How well do first-principles methods describe BaTiF6 (R-3m)?

### Lattice constant a
| source | value | notes |
|---|---|---|
| DFT-HSE06 | 7.452 Å | calculated |
| DFT-r2SCAN | 7.396 Å | calculated |
| expt. | 7.368 Å | single crystal, single-crystal X-ray diffraction |
| expt. | 7.368 Å | BaSiF6 type |

### Lattice constant c
| source | value | notes |
|---|---|---|
| DFT-HSE06 | 7.285 Å | calculated |
| DFT-r2SCAN | 7.223 Å | calculated |
| expt. | 7.252 Å | single crystal, single-crystal X-ray diffraction |